First-principles data

trigonal Bi2PbMg2 (P-3m1) was studied in r2SCAN+rVV10, where its cell volume per atom equals 31 Å^3/atom. tetragonal TlHF2 (I4/mcm) was studied in r2SCAN meta-GGA, where its cell volume per atom equals 15 Å^3/atom. orthorhombic GaNaK2P2 (Ibam) was studied in r2SCAN+rVV10, where its cell volume per atom equals 25 Å^3/atom. Measurements on it find a volume of 25.56 Å³/atom (diffraction). Within r2SCAN meta-GGA, beta-FeP4 (C2/c) is found to have a cell volume per atom of 14 Å^3/atom. In experiments on it, the volume is 14.55 Å³/atom (diffraction).